Calculated properties

Calculations on tetragonal Mn4Mg4Si3Ge [I4mm] (+1.5% uniaxial strain along [110], other dimensions held) with r²SCAN+rVV10 (remark: not the ground state; doubtful: the cells may be in different spin or electronic states, so their differences needn't come from the stated change) yield a net magnetic moment of 0.88 μB/atom. With DFT (LDA), we obtain for B2 RuTi (-4.5% uniaxial strain along [111]) a lowest optical phonon at the zone centre (negative if imaginary) of 228.6 cm⁻¹. Calculations on ZrTiZn2Cu2In2 [P-4m2] with vdW-DF3-opt2 yield a density of states within about 0.2 eV of the Fermi level of 0.511 states/eV per atom. With r²SCAN+D3(BJ)-ATM, we obtain for tetragonal TaNaKRbSe4 [I-4] (remark: doubtful: the cell and its end members may not have kept one structure) an energy of mixing from RbNa2TaSe4 and RbK2TaSe4 in the I-42m structure of -4.486 meV/atom. With DFT (r2SCAN), we obtain for InGa4P5 [I-4m2] a mean electron effective mass of 0.27 m_e. With DFT (r2SCAN), we obtain for monoclinic Sc4AsSb2Bi [P2/m] a mean distance from Sb to its 6 nearest neighbours of 2.939 Å. Calculations on tetragonal Zn4MgO5 [I-4] with r²SCAN+D3(BJ)-ATM yield a lowest optical phonon at the zone centre (negative if imaginary) of 135.0 cm⁻¹, a mean electronic relative permittivity of 3.942 and a long-wavelength refractive index (mean over directions) of 1.986. Calculations on orthorhombic Al3Cu4 [Immm] with DFT (PBEsol) (remark: without LO-TO splitting) yield a highest zone-center phonon frequency of 358 cm-1. Calculations on MgSnN2 [I-42d] (-1% uniaxial strain along [100]) with DFT (r2SCAN) yield an energy relative to the unstrained cell of 0.427 meV/atom and a uniaxial stress, positive in tension of -0.890 GPa. Calculations on tetragonal Mo5Nb2Ta [I4/mmm] with DFT (PBEsol) (remark: without LO-TO splitting) yield a highest zone-center phonon frequency of 261 cm-1. With DFT (r2SCAN), we obtain for tetragonal MoBaO4 (-1.5% biaxial strain in the (001) plane) a volume of 16.5 Å³/atom. Experiment gives unstrained MoBaO4 (I41/a) a volume of 16.67 Å³/atom (298 K, diffraction). With r²SCAN+D3(BJ), we obtain for In3AlS6 [Cm] (+1.2% shear strain between [100] and [010]) (remark: doubtful: the cells may differ in a second way, such as a distortion that only some of them made, so their differences needn't come from the stated change) a calculated smallest direct gap of 1.319 eV. Calculations on NbVAu2 [P4/mmm] (+1.5% biaxial strain in the (110) plane, other dimensions held) with PET-OMat-S (machine-learned potential) yield a lowest optical phonon at the zone centre (negative if imaginary) of 57.66 cm⁻¹. With DFT (PBEsol), we obtain for tetragonal NiLaBaO4 [I4mm] a density of states within about 0.2 eV of the Fermi level of 0.168 states/eV per atom, a shear modulus (Hill average) of 63.69 GPa, a Young's modulus (Hill average) of 166.8 GPa, an elastic constant C11 of 234.7 GPa, an elastic constant C12 of 97.51 GPa and an elastic constant C13 of 100.2 GPa. With DFT (PBEsol), we obtain for orthorhombic NiFe2 [Cmmm] a net magnetic moment of 1.79 μB/atom. Calculations on tetragonal CdMg6O7 [I4/mmm] with DFT (PBEsol) yield a mean electron effective mass of 0.41 m_e. With SevenNet-0 (machine-learned potential), we obtain for TlGa3Al2As6 [P3m1] a formation energy of -0.30 eV/atom. With DFT (PBEsol), we obtain for tetragonal Mo2W2Si5Ge3 [I4mm] a formation energy of -0.36 eV/atom. Calculations on monoclinic Sc8Se7S5 [C2] with DFT (LDA) (remark: doubtful: it includes the strain energy of another functional's geometry) yield an energy of mixing from Sc2S3 and Sc2Se3 in the Fddd structure of 6.425 meV/atom. With DFT (r2SCAN), we obtain for trigonal AuHfTi [P-3m1] (on the lattice of TiNbAu) a density of states within about 0.2 eV of the Fermi level of 1.098 states/eV per atom, a Drude plasma energy (mean over directions) of 3.199 eV, a Drude plasma energy (in the basal plane) of 3.037 eV, a Drude plasma energy (along c) of 3.499 eV, a resistivity times mean free path, ρλ (mean over directions) of 11.94 10⁻¹⁶ Ω m² and a resistivity times mean free path, ρλ (in the basal plane) of 13.35 10⁻¹⁶ Ω m². Calculations on monoclinic In4AsPSb2 [Cm] (+3.6% shear strain between [010] and [100]) with PET-OMat-S (machine-learned potential) yield an energy relative to the unstrained cell of 2.385 meV/atom and a shear stress of 0.648 GPa. Calculations on tetragonal LiPdSr2N [P4/mmm] with DFT (r2SCAN) yield a formation energy of -0.55 eV/atom. With DFT (PBEsol), we obtain for Sr2SiSe5 [Cm] a lowest optical phonon at the zone centre (negative if imaginary) of 30.92 cm⁻¹. With hybrid DFT (HSE06), we obtain for Zr4AgCu [P4/mmm] a density of states within about 0.2 eV of the Fermi level of 0.479 states/eV per atom.